When ordered In₀.₅Ga₀.₅Se [P6₃mc, No. 186] is calculated with PBE+D3(BJ) (remark: without LO-TO splitting), the highest-frequency Γ mode without LO–TO splitting is 266 cm-1.
We ran DFT-PBE on a (001) film of LuS (about 11 Å thick, with Zr for the outermost Lu) and found that its computed energy gap is 0.0 eV.
When silicon carbide [Cm, No. 8] is calculated with DFT-PBEsol, the mixing enthalpy (reference states: Si and C, both in space group C2/m) is -121.2 meV atom⁻¹.
We ran DFT-PBE on the (11-20) surface of GaAlNP [R3m] (7.1 Å film) and found that its ionization potential is 5.4 eV.
We ran WC on ordered PtGe₀.₅Si₀.₅(100) surface [Pmn2₁, No. 31] (3.6 Å film) (remark: doubtful) and found that its work function φ is 4.8 eV.
When ordered Zr₀.₅Ti₀.₅O₂ [I4̄m2, No. 119] is calculated with DFT-r2SCAN, the atomic volume is 13 Å³ per atom.
When beta-tungsten diphosphide(010) surface (5.5 Å film) is calculated with DFT (LDA), the surface energy σ is 1.8 J m⁻².
We ran DFT-PBEsol on a Sb-for-Hf substitution (Sb_Hf) in a sheet of hafnium diselenide (1 in 12) and found that its a-axis lattice constant is 3.724 angstrom, its thickness d from the bottommost to the topmost atom is 3.182 angstrom, its mean dopant-site bond length (CN = 6) is 2.791 angstrom and its relative variation of the area per atom is 0.696 %.
In experiments on Ta2O5 (phase not stated), the band gap is 3.9 eV. We ran DFT-PBEsol on tantala [Cmmm, No. 65] and found that its computed energy gap is 2.1 eV.
As measured, Li2PdAl (F-43m) has a volume of 13.72 Å³/atom (diffraction). We ran DFT-PBE on Li2PdAl [F-43m] and found that its atomic volume is 14 Å³ per atom.
When a neutral Pb-on-Te antisite in PbCdTe2 [R-3m] (28-atom cell, from the pure elements) is calculated with DFT-PBEsol (remark: doubtful: it includes the strain energy of another functional's geometry), the energy of formation is 1.5 eV.
When Co₄Pd₃ [C2/m, No. 12] is calculated with rVV10, the largest atomic spin magnetic moment is 1.790 μB.
We ran DFT-PBEsol on a neutral B vacancy (V_B) in dolomite-type BaB₂TiO₆ (30-atom cell, from the pure elements) and found that its energy of formation is 10.3 eV.
When a 2D sheet of SnPt₂Se₆ [C2/m, No. 12] (1 layer) is calculated with PBE+D3(BJ), the CBM depth below vacuum is 4.4 eV.
When a neutral Mg vacancy (V_Mg) in MgZn₃S₃Te [P3m1, No. 156] (32-atom cell, from the pure elements) is calculated with DFT-r2SCAN (remark: doubtful: it includes the strain energy of another functional's geometry), the energy of formation is 5.0 eV.
We ran DFT-PBE on HfZrN2 [Pmmn] and found that its electronic density of states near the Fermi level (within about 0.2 eV) is 0.259 states/eV per atom.